DFT results

| Formula | Space group | System | measured | Functional | Remark | Result |
|---|---|---|---|---|---|---|
| Au₂AlCaBa | I4̄m2 | - | - | r²SCAN | - | mean atomic volume 27 Å³ per atom |
| ordered Mg₀.₄Cd₀.₆S | R3̄m | - | - | HSE | - | formation energy from the elements -1.0 eV/atom |
| Al₂Sc | P6₃/mmc | - | - | revTPSS | - | DOS within ~0.4 eV of E_F 0.588 states/eV per atom |
| MoV₂O₈ | Cmm2 | - | - | r²SCAN | doubtful: two programs disagree under PBEsol | calculated band gap E_g 1.3 eV |
| anti-CdI2-type tantalum hemicarbide | - | - | volume 13.77 Å³/atom (293 K, diffraction) | rev-vdW-DF2 | - | mean atomic volume 14 Å³ per atom |
| ZnCu₂I₄ | I4̄2m | - | - | MACE-MPA-0+D3(BJ) (machine-learned potential) | - | mean atomic volume 30 Å³ per atom |
| Sn₄Cu₂Ni | C2/m | uniaxial [001] strain of +1% | - | GGA-PBEsol | - | wavenumber of the lowest-lying optical phonon at the Brillouin zone centre (negative if imaginary) 73.15 cm^-1 |
| AuSr₂N | R3̄m | - | - | GGA-PBEsol | - | G_Hill 25.26 GPa; polycrystalline Young's modulus (Hill) 64.59 GPa; elastic stiffness constant C11 79.57 GPa; elastic stiffness constant C12 28.82 GPa; elastic stiffness constant C13 32.98 GPa |
| ZrNbRu2 | P4/mmm | - | - | optB86b-vdW | - | formation energy from the elements -0.4 eV/atom |
| Ag₃Au₂Mg₃ | P6̄2m | - | - | GGA-PBEsol | - | elastic stiffness constant C33 89.84 GPa; elastic stiffness constant C44 38.93 GPa; polycrystalline Poisson's ratio ν (Hill average) 0.330; longitudinal wave velocity of the polycrystalline aggregate 3.728 km/s; S-wave velocity of the polycrystalline material 1.877 km/s; θ_D from the mean sound velocity 240.4 K |
| InGa5AlP7 | R3m | - | - | r²SCAN | doubtful | effective mass of electrons 0.35 mₑ |
| TiNiCuAl | F-43m | - | - | HSE | - | DOS within ~0.2 eV of E_F 0.324 states/eV per atom; ⟨v_F⟩ 4.343 10⁵ m/s |
| SnHf₄C₂As | P6̄m2 | - | - | r²SCAN | - | mean atomic volume 17 Å³ per atom |
| HfTi₄ZrN₆ | P3m1 | - | - | r2SCAN+SOC | - | calculated band gap E_g 0.0 eV |
| Ni₂ZrSb | P6₃/mmc | - | - | HSE | - | calculated band gap E_g 0.0 eV |
| CrFe2I6 | C2/m | - | - | r²SCAN | - | magnetization M 1.3 Bohr magnetons per atom |
| Ba2CaTe3 | P-3m1 | - | - | LDA | - | wavenumber of the lowest-lying optical phonon at the Brillouin zone centre (negative if imaginary) 59.68 cm^-1 |
| ordered Hf₃Te₀.₅Se₁.₅ | Amm2 | under biaxial strain of +1% in the (001) plane | - | r2SCAN+D3(BJ) | - | calculated band gap E_g 0.0 eV |
| Zr₂Hf₂CN₃ | P3̄m1 | - | - | OFR2 | - | formation energy from the elements -1.7 eV/atom |
| Sc₃LuN₄ | P4/mmm | - | - | r²SCAN | - | wavenumber of the lowest-lying optical phonon at the Brillouin zone centre (negative if imaginary) 147.4 cm^-1 |
| PbSn₃Si | R3m | in the Sn₃GeSi lattice | - | r²SCAN | - | average nearest-neighbour interatomic distance 2.627 Å; average Pb-site bond length (4 nearest neighbors) 2.726 Å |
| BaAgZn6 | P4/mmm | - | - | HSE | - | calculated band gap E_g 0.0 eV |
| CdPdYGe₂ | I4̄m2 | - | - | PBEsol+SOC | - | DOS within ~0.2 eV of E_F 0.232 states/eV per atom |
| CoPdNi2 | R3m | +2.4% biaxial strain in the (0001) plane | - | PET-OMat-S (machine-learned potential) | - | strain energy 14.97 meV/atom; mean in-plane stress σ_∥ (positive = tensile) 7.734 GPa |